Calculated properties

MgZnCu (Imma), +3.6% uniaxial strain along [100] by PBE+D3(BJ) => calculated bandgap energy 0.00 eV
BaCaTi2O6 (P4/mmm), [001] axis strained uniaxially by -2% by r²SCANh => calculated bandgap energy 3.05 eV
IrCu2Al3 (Fmm2) by vdW-DF-C09 => calculated bandgap energy 0.00 eV
Cd2Zn3S4Se (R3m) by HSEsol => calculated bandgap energy 1.73 eV
WSiC2 (P3m1), ε_biax = -1.2% in the (0001) plane by r2SCAN => calculated bandgap energy 0.00 eV
Zr2S3Te (R-3m) by LDA => calculated bandgap energy 0.00 eV
Fe2SbCl, nanosheet, in the unit cell of Fe2AsCl by PBEsol => calculated bandgap energy 0.00 eV
ReSTe (P63mc) by SCAN => calculated bandgap energy 0.00 eV
BiSbTe3, nanosheet by HSE06 => calculated bandgap energy 1.20 eV
AgNiPI (R3m) by WC => calculated bandgap energy 0.00 eV
PbSc2Te4 (R-3m) by LDA (VWN) => calculated bandgap energy 0.56 eV
A-type Lu2O3 (P-3m1) by PBE => calculated bandgap energy 3.65 eV; vs experiment: Lu2O3 (Ia-3): band gap = 5.5 eV (optical edge)